* MgZnO2 [P3m1], (11-20) surface, ending in MgZnO2 over MgZnO2, from the bulk band edges: HSE06 conduction band minimum below the vacuum level 3.08 eV
* zirconium orthogermanate(101) [I41/a], terminated by ZrO over O, from the bulk band edges: r²SCAN conduction band minimum below the vacuum level 2.19 eV
* BaZnMnF6 (barium zinc manganese fluoride) [P312], (10-10) surface plane, terminated by 2 F over Zn, from the bulk band edges: r2SCAN+U conduction band minimum below the vacuum level 2.57 eV
* Mg3ZnO4 (magnesium zinc oxide) [P4/mmm], (111) surface plane, terminated by a half-occupied layer of ZnO over MgO, from the bulk band edges: r²SCAN conduction band minimum below the vacuum level 1.43 eV
* barium trisulfide(101) [P-421m], terminated by S over Ba, from the bulk band edges: HSE06 conduction band minimum below the vacuum level 2.61 eV
* Li4NpO5 (lithium neptunium oxide) [I4/m], (101) surface plane, terminated by Li over O, from the bulk band edges: HSE06 conduction band minimum below the vacuum level 2.08 eV
* Ba2CaF6 (barium calcium fluoride) [Immm], (001) surface plane, terminated by Ba over 2 F, from the bulk band edges: r²SCAN conduction band minimum below the vacuum level -0.87 eV
* takedaite (tricalcium borate), (10-11) surface plane, terminated by O over CaBO, from the bulk band edges: HSE06 conduction band minimum below the vacuum level -1.96 eV
* barium aluminum borate difluoride(0001) [P-62c], terminated by F over Ba, from the bulk band edges: r²SCAN conduction band minimum below the vacuum level -0.83 eV
* GeIn2Te(001) [I-42d], terminated by a half-occupied layer of In over GeTe, from the bulk band edges: r2SCAN+rVV10 conduction band minimum below the vacuum level 4.35 eV
* CaAgVO4 (calcium silver vanadium oxide) [Pnma], (010) surface plane, terminated by O over CaAgVO2, from the bulk band edges: HSE06 conduction band minimum below the vacuum level 3.39 eV
* P4S12U(100) [I41/a], terminated by PS over S, from the bulk band edges: r2SCAN+rVV10 conduction band minimum below the vacuum level 5.20 eV
* Ca2CrNbO6 (calcium chromium niobium oxide) [P21/c], (001) surface plane, terminated by Ca2O2 over 2 O, from the bulk band edges: r2SCAN+U conduction band minimum below the vacuum level 1.24 eV
* B2CsO6Ta(010) [Pmn21], terminated by O over Cs and Ta, from the bulk band edges: HSE06 conduction band minimum below the vacuum level 1.67 eV
* CdZn4Se5 (cadmium zinc selenide) [I-4m2], (001) surface plane, terminated by a half-occupied layer of Zn over Se, Zn, Se and Cd, from the bulk band edges: HSE06 conduction band minimum below the vacuum level 3.87 eV
* Ba3Ti2S7 (barium titanium sulfide) [I4/mmm], (101) surface plane, terminated by a half-occupied layer of Ba over S, from the bulk band edges: HSE06 conduction band minimum below the vacuum level 4.04 eV
* YAgZrS4 (yttrium silver zirconium sulfide) [Imma], (001) surface plane, terminated by Ag over 2 S, from the bulk band edges: r²SCAN conduction band minimum below the vacuum level 4.53 eV
* BaAgP (barium silver phosphide) [P63/mmc], (10-12) surface plane, terminated by AgP over 2 Ba, from the bulk band edges: HSE06 conduction band minimum below the vacuum level 2.24 eV
* La3Ta2N5Se2 [I4/mmm], (103) surface, ending in half a plane of La over Se, from the bulk band edges: HSE06 conduction band minimum below the vacuum level 4.16 eV
* Ba5Hf4S13 [I4/mmm], (102) surface, ending in BaS over HfS2, from the bulk band edges: r2SCAN+rVV10 conduction band minimum below the vacuum level 4.01 eV
* ScAl7N8 (scandium aluminum nitride) [Cm], (001) surface plane, terminated by ScAlN2 over Al2N2, from the bulk band edges: r²SCAN conduction band minimum below the vacuum level 0.00 eV
* CuCrZrS4 (copper chromium zirconium sulfide) [Imma], (110) surface plane, terminated by a half-occupied layer of Cu over S, from the bulk band edges: HSE06 conduction band minimum below the vacuum level 4.97 eV
* Bi6O12Se(10-11) [R-3], terminated by O over Se, from the bulk band edges: r²SCAN conduction band minimum below the vacuum level 3.88 eV
* germanium(II) sulfide(100) [P4/nmm], terminated by GeS over GeS, from the bulk band edges: HSE06 conduction band minimum below the vacuum level 3.85 eV [experiment: GeS (Pnma): electron affinity = 4.11 eV (photoemission ionisation energy minus band gap)]
* Cs3S3Sb(100) [P213], terminated by S over 2 Cs, from the bulk band edges: HSE06 conduction band minimum below the vacuum level 0.69 eV
* C12H8MnN4S2(110) [C2/c], terminated by 2 H (out of C3H2NS) over 2 C, C2H2, CNS, H, H, CH, C3NS (out of C3H2NS) and C, from the bulk band edges: HSE06 conduction band minimum below the vacuum level 2.28 eV
* Ge7Si9(120) [P1], terminated by Ge4Si4 over Ge3Si5, from the bulk band edges: r²SCAN conduction band minimum below the vacuum level 4.26 eV
* CuAuAl2Te4 [I-4], (102) surface, ending in CuAuAl2Te3 over Te, from the bulk band edges: HSE06 conduction band minimum below the vacuum level 3.76 eV
* Sr2MgGe2O7 [P-421m], (101) surface, ending in O (out of GeO) over Sr, O, O, Ge (out of GeO) and O, from the bulk band edges: r²SCAN conduction band minimum below the vacuum level 2.14 eV
* As4CdSi2Zn(001) [I-4], terminated by a half-occupied layer of As over CdSi, from the bulk band edges: HSE06 conduction band minimum below the vacuum level 3.89 eV
* LuNaP2S6(101) [P-1], terminated by S over S and S, from the bulk band edges: HSE06 conduction band minimum below the vacuum level 3.08 eV
* S2Sb2Se(100) [Pnma], terminated by S over SbS, from the bulk band edges: r2SCAN+rVV10 conduction band minimum below the vacuum level 4.50 eV